Calculated properties

Task: estimate the PBE result for MoZr [No. 221].
Answer: DOS within ~0.2 eV of EF 1.735 states/eV per atom and average vF 4.494 10⁵ m/s

Q: What does RPBE give for B11 ZrAg [P4/nmm] (at 6 GPa)?
A: The DOS within ~0.2 eV of EF is 0.560 states/eV per atom and the average vF is 4.965 10⁵ m/s.

Task: estimate the WC result for D022 Al3Nb (-1% [110] uniaxial strain).
Answer: DOS within ~0.2 eV of EF 0.132 states/eV per atom

Q: What does PBEsol give for δ-AuSn [P63/mmc] (at 2 GPa)?
A: The DOS within ~0.2 eV of EF is 0.321 states/eV per atom, the average vF is 11.54 10⁵ m/s, the direction-averaged ωp is 7.443 eV, the basal-plane Drude plasma energy ħω_p is 7.673 eV, the Drude ħω_p (c-axis component) is 6.962 eV and the mean ρ0 × λ over crystal directions is 10.71 10⁻¹⁶ Ω m².

Task: estimate the vdW-DF2 result for MgCu2-type Al2Sc.
Answer: DOS within ~0.2 eV of EF 0.613 states/eV per atom

Q: What does PBEsol give for ω-Ti?
A: The DOS within ~0.2 eV of EF is 0.962 states/eV per atom, the average vF is 2.346 10⁵ m/s, the isotropic shear modulus μ (Hill approximation) is 64.28 GPa, the Young's modulus E in the Hill approximation is 163.6 GPa, the elastic stiffness c11 is 206.5 GPa and the elastic stiffness c12 is 87.45 GPa.
In the lab, it shows a shear modulus of 60 GPa (polycrystal, resonant ultrasound), a Young's modulus of 152 GPa (polycrystal, resonant ultrasound), a C11 of 178.9 GPa (300 K, measured polycrystal stiffness) and a C12 of 90.2 GPa (300 K, measured polycrystal stiffness).

Q: What does LDA give for YB6 [Pm-3m] (at 2.5 GPa)?
A: The DOS within ~0.2 eV of EF is 0.120 states/eV per atom.

Task: estimate the BLYP+SOC result for WTaC [No. 156] (at the lattice parameters of TaNbC).
Answer: DOS within ~0.2 eV of EF 0.402 states/eV per atom and average vF 5.674 10⁵ m/s

Q: What does vdW-DF-C09 give for AlRu2Ta3 [No. 123]?
A: The DOS within ~0.2 eV of EF is 0.689 states/eV per atom.

Q: What does PBE give for Co2RuTa [No. 123]?
A: The DOS within ~0.2 eV of EF is 1.066 states/eV per atom, the average vF is 3.103 10⁵ m/s, the isotropic shear modulus μ (Hill approximation) is 129.1 GPa, the Young's modulus E in the Hill approximation is 331.4 GPa, the elastic stiffness c11 is 366.2 GPa and the elastic stiffness c12 is 230.4 GPa.

Q: What does PBE give for bcc W?
A: The DOS within ~0.2 eV of EF is 0.448 states/eV per atom and the average vF is 8.000 10⁵ m/s.

Task: estimate the PBEsol result for Al3Cu2 [No. 164].
Answer: DOS within ~0.2 eV of EF 0.246 states/eV per atom, direction-averaged ωp 6.171 eV, basal-plane Drude plasma energy ħω_p 6.371 eV, Drude ħω_p (c-axis component) 5.751 eV, mean ρ0 × λ over crystal directions 13.05 10⁻¹⁶ Ω m² and in-plane ρλ product 12.47 10⁻¹⁶ Ω m²

Q: What does PBEsol give for InRhLi2 [No. 216]?
A: The DOS within ~0.2 eV of EF is 0.355 states/eV per atom, the average vF is 7.508 10⁵ m/s, the isotropic shear modulus μ (Hill approximation) is 27.40 GPa, the Young's modulus E in the Hill approximation is 73.73 GPa, the elastic stiffness c11 is 93.95 GPa and the elastic stiffness c12 is 72.17 GPa.

Task: estimate the PBEsol result for AlB2-type YB2.
Answer: DOS within ~0.2 eV of EF 0.330 states/eV per atom, average vF 6.010 10⁵ m/s, direction-averaged ωp 5.272 eV, basal-plane Drude plasma energy ħω_p 5.488 eV, Drude ħω_p (c-axis component) 4.813 eV and mean ρ0 × λ over crystal directions 11.24 10⁻¹⁶ Ω m²

Task: estimate the r²SCAN result for hexagonal close-packed Mg.
Answer: DOS within ~0.2 eV of EF 0.388 states/eV per atom, isotropic shear modulus μ (Hill approximation) 22.99 GPa, Young's modulus E in the Hill approximation 57.80 GPa, elastic stiffness c11 70.93 GPa, elastic stiffness c12 27.24 GPa and elastic stiffness c13 21.05 GPa
Experiment gives it a shear modulus of 17 GPa (298 K, annealed), a Young's modulus of 44.1 GPa (hcp), a C11 of 59 GPa (hexagonal, single crystal, 298 K, adiabatic), a C12 of 25 GPa (hexagonal, single crystal, 293 K, isothermal) and a C13 of 21.4 GPa (single crystal, 298 K, adiabatic, ultrasonic pulse).

Q: What does PBEsol give for TaVB2 [No. 187]?
A: The DOS within ~0.2 eV of EF is 0.173 states/eV per atom, the average vF is 4.107 10⁵ m/s, the direction-averaged ωp is 2.561 eV, the basal-plane Drude plasma energy ħω_p is 2.058 eV, the Drude ħω_p (c-axis component) is 3.348 eV and the mean ρ0 × λ over crystal directions is 35.25 10⁻¹⁶ Ω m².

Q: What does LDA give for SnCo [No. 221]?
A: The DOS within ~0.2 eV of EF is 1.072 states/eV per atom, the spin polarization around the Fermi energy is -43.88 %, the maximum atom-resolved spin moment is 0.370 μ_B, the direction-averaged ωp is 4.773 eV and the mean ρ0 × λ over crystal directions is 8.468 10⁻¹⁶ Ω m².

Q: What does PBEsol give for Fe2LaP2 [No. 139]?
A: The DOS within ~0.2 eV of EF is 0.694 states/eV per atom, the isotropic shear modulus μ (Hill approximation) is 84.97 GPa, the Young's modulus E in the Hill approximation is 210.7 GPa, the elastic stiffness c11 is 303.2 GPa, the elastic stiffness c12 is 92.39 GPa and the elastic stiffness c13 is 98.31 GPa.

Q: What does r2SCAN+SOC give for PtNb [No. 194] (at the lattice parameters of NbCu)?
A: The DOS within ~0.2 eV of EF is 0.885 states/eV per atom and the average vF is 3.623 10⁵ m/s.

Q: What does PW91 give for HfC2 [No. 191]?
A: The DOS within ~0.2 eV of EF is 0.280 states/eV per atom and the average vF is 8.768 10⁵ m/s.

Task: estimate the PBEsol result for MoB [No. 187].
Answer: DOS within ~0.2 eV of EF 0.888 states/eV per atom, average vF 4.211 10⁵ m/s, direction-averaged ωp 7.021 eV, basal-plane Drude plasma energy ħω_p 6.412 eV, Drude ħω_p (c-axis component) 8.102 eV and mean ρ0 × λ over crystal directions 5.250 10⁻¹⁶ Ω m²

Q: What does r²SCAN give for Al2TaTi [No. 123]?
A: The DOS within ~0.2 eV of EF is 0.607 states/eV per atom, the average vF is 4.453 10⁵ m/s, the isotropic shear modulus μ (Hill approximation) is 80.36 GPa, the Young's modulus E in the Hill approximation is 203.1 GPa, the elastic stiffness c11 is 296.9 GPa and the elastic stiffness c12 is 48.90 GPa.

Q: What does AM05 give for D022 Al3Ti?
A: The DOS within ~0.2 eV of EF is 0.430 states/eV per atom, the average vF is 4.635 10⁵ m/s, the direction-averaged ωp is 4.239 eV, the basal-plane Drude plasma energy ħω_p is 4.364 eV, the Drude ħω_p (c-axis component) is 3.976 eV and the mean ρ0 × λ over crystal directions is 14.45 10⁻¹⁶ Ω m².

Task: estimate the r²SCAN result for body-centered cubic Mo (+3% [111] uniaxial strain).
Answer: DOS within ~0.2 eV of EF 0.567 states/eV per atom, average vF 8.402 10⁵ m/s, direction-averaged ωp 8.542 eV, basal-plane Drude plasma energy ħω_p 8.515 eV, Drude ħω_p (c-axis component) 8.597 eV and mean ρ0 × λ over crystal directions 6.337 10⁻¹⁶ Ω m²
Measurements on Mo (Im-3m) find a product of resistivity and mean free path of 6.2 10⁻¹⁶ Ω m² (film, 295 K, by Fuchs' model, Fuchs-Sondheimer fit of resistivity against thickness). Measurements on unstrained Mo (Im-3m) find a plasma energy of 7.2 eV (295 K, Drude fit), a plasma energy of 7.5 eV and a plasma energy of 5.78 eV (from infrared Drude fit, optical).

Q: What does PBE+SOC give for Zr3Al [Pm-3m] (at 4 GPa)?
A: The DOS within ~0.2 eV of EF is 0.691 states/eV per atom and the average vF is 3.574 10⁵ m/s.

Task: estimate the PBEsol result for WC-type NbN (-2% [11-20] uniaxial strain).
Answer: DOS within ~0.2 eV of EF 0.111 states/eV per atom, direction-averaged ωp 1.755 eV, mean ρ0 × λ over crystal directions 57.70 10⁻¹⁶ Ω m², strain energy Es 7.197 meV/atom and uniaxial stress (tension positive) -11.05 GPa
When NbN (Fm-3m) is measured, the plasma energy is 8.89 eV (film, Drude-Lorentz fit to a published dielectric function).

Task: estimate the PBEsol result for LaZn [Pm-3m] (-1.5% biaxial strain in the (110) plane).
Answer: DOS within ~0.2 eV of EF 0.989 states/eV per atom, average vF 4.504 10⁵ m/s, direction-averaged ωp 5.220 eV, mean ρ0 × λ over crystal directions 10.30 10⁻¹⁶ Ω m², strain energy Es 3.966 meV/atom and mean in-plane normal stress in the tension-positive convention -1.735 GPa

Task: estimate the r²SCAN result for rock-salt ScAs.
Answer: DOS within ~0.2 eV of EF 0.108 states/eV per atom, isotropic shear modulus μ (Hill approximation) 61.29 GPa, Young's modulus E in the Hill approximation 150.5 GPa, elastic stiffness c11 205.0 GPa, elastic stiffness c12 35.50 GPa and elastic stiffness c44 49.23 GPa

Task: estimate the PBE result for hcp Y.
Answer: DOS within ~0.2 eV of EF 1.989 states/eV per atom

Q: What does r²SCAN give for ZnPt3 [No. 221] (at the lattice parameters of Pt3Sn)?
A: The DOS within ~0.2 eV of EF is 0.973 states/eV per atom, the average vF is 4.105 10⁵ m/s, the direction-averaged ωp is 6.134 eV and the mean ρ0 × λ over crystal directions is 6.728 10⁻¹⁶ Ω m².

Task: estimate the r²SCAN result for full-Heusler Pd2LiGe.
Answer: DOS within ~0.2 eV of EF 0.409 states/eV per atom, average vF 7.801 10⁵ m/s, direction-averaged ωp 7.315 eV and mean ρ0 × λ over crystal directions 7.745 10⁻¹⁶ Ω m²

Q: What does PBEsol give for Ti2AlN [P63/mmc] (-3% biaxial strain in the (0001) plane)?
A: The DOS within ~0.2 eV of EF is 0.440 states/eV per atom, the strain energy Es is 27.46 meV/atom and the mean in-plane normal stress in the tension-positive convention is -12.02 GPa.